{"compound": "HOF", "space_group": "P2_12_12_1", "method": "r2SCAN+D3(BJ)", "remark": "doubtful: two programs disagree under rVV10", "volume [Å³/atom]": 9}
{"compound": "PbSi3CGe3", "space_group": "Pmm2", "system": "+3.6% equibiaxial strain in (100)", "method": "LDA", "calculated band gap [eV]": 0.0}
{"compound": "Pb4ZnSSe4", "space_group": "Imm2", "method": "HSE06", "calculated smallest direct gap [eV]": 1.098}
{"compound": "Bi4ZrHf3Y4", "space_group": "C2/m", "method": "PET-OMat-S (machine-learned potential)", "bulk modulus [GPa]": 76}
{"compound": "V3MoO6", "space_group": "R3", "method": "PBEsol", "lowest optical phonon at the zone centre (negative if imaginary) [cm⁻¹]": 205.5}
{"compound": "HgZn2PbSe2Te2", "space_group": "Cm", "method": "HSE06", "formation energy [eV/atom]": -0.5}
{"compound": "GaIn4PAs4", "space_group": "Imm2", "method": "PBEsol", "shear modulus (Hill average) [GPa]": 29.39, "Young's modulus (Hill average) [GPa]": 75.74, "Poisson's ratio (Hill average)": 0.289, "Vickers hardness (empirical estimate) [GPa]": 4.437, "longitudinal speed of sound in a polycrystal [km/s]": 4.282, "transverse speed of sound in a polycrystal [km/s]": 2.334}
{"compound": "Mg2SeTe", "space_group": "R-3m", "system": "pressurized to 1 GPa", "method": "PBEsol", "remark": "doubtful", "mean lattice thermal conductivity at 300 K [W/(m K)]": 3.457, "lattice thermal conductivity across the c axis at 300 K [W/(m K)]": 3.358, "lattice thermal conductivity along the c axis at 300 K [W/(m K)]": 3.654, "mean lattice thermal conductivity at 300 K with a single isotope of each element [W/(m K)]": 3.513}
{"compound": "SnCu2S3", "space_group": "Imm2", "system": "+2% equibiaxial strain in (001)", "method": "r²SCAN", "lowest optical phonon at the zone centre (negative if imaginary) [cm⁻¹]": 64.53}
{"compound": "CaNa2Cl4", "space_group": "C2/m", "method": "r2SCAN+D3(BJ)", "volume [Å³/atom]": 25}
{"compound": "Hf2MoCu", "space_group": "Fm-3m", "method": "PET-OMAD-S (machine-learned potential)", "bulk modulus [GPa]": 148}
{"compound": "Pt8W", "space_group": "I4/mmm", "method": "PBEsol", "formation energy [eV/atom]": -0.2}
{"compound": "HgZnPd4Ca4", "space_group": "C2/m", "method": "SOGGA", "formation energy [eV/atom]": -0.6}
{"compound": "BaZnOS", "space_group": "P63mc", "measured": "BaZnOS (Cmcm): band gap 3.9 eV (powder, diffuse reflectance)", "method": "evGW0@r2SCAN", "calculated band gap [eV]": 4.0}
{"compound": "Al3InSb4", "space_group": "P3m1", "system": "+1% equibiaxial strain in (11-20)", "method": "PBE0", "volume [Å³/atom]": 31}
{"compound": "GaPt3", "space_group": "R-3m", "measured": "GaPt3 (P4/mbm): volume 14.76 Å³/atom (diffraction)", "method": "AM05", "volume [Å³/atom]": 15}
{"compound": "Mg2SSe", "space_group": "P3m1", "method": "LDA", "energy relative to the R-3m structure [meV/atom]": 59.58}
{"compound": "Mo2CaO4", "space_group": "I4_1/amd", "method": "BEEF-vdW", "formation energy [eV/atom]": -2.0}
{"compound": "CrLuY2O", "space_group": "P4/mmm", "system": "pressurized to 15 GPa", "method": "r2SCAN+rVV10", "density of states within about 0.2 eV of the Fermi level [states/eV per atom]": 0.738, "spin polarisation near the Fermi level [%]": 0.97, "largest spin moment on one atom [μB]": 3.965}
{"compound": "Mo3Nb2", "space_group": "R-3m", "system": "pressurized to 2 GPa", "method": "HSE06", "calculated band gap [eV]": 0.0}
{"compound": "AlInZr2", "space_group": "P4/mmm", "system": "biaxially strained by +1% in the (100) plane, cell otherwise fixed", "method": "SCAN", "density of states within about 0.2 eV of the Fermi level [states/eV per atom]": 0.620, "mean Fermi velocity [10⁵ m/s]": 4.326, "energy relative to the unstrained cell [meV/atom]": 2.903, "mean in-plane stress, positive in tension [GPa]": 2.421}
{"compound": "PdNa2H6", "space_group": "Fm-3m", "system": "+1% axial strain in the [001] direction", "method": "HSE06", "calculated band gap [eV]": 3.8}
{"compound": "In2PbCl6", "space_group": "R3", "method": "vdW-DF-C09", "formation energy [eV/atom]": -1.4}
{"compound": "Pd2ZrY", "space_group": "Amm2", "method": "r2SCAN+SOC", "density of states within about 0.2 eV of the Fermi level [states/eV per atom]": 0.663, "mean Fermi velocity [10⁵ m/s]": 3.706}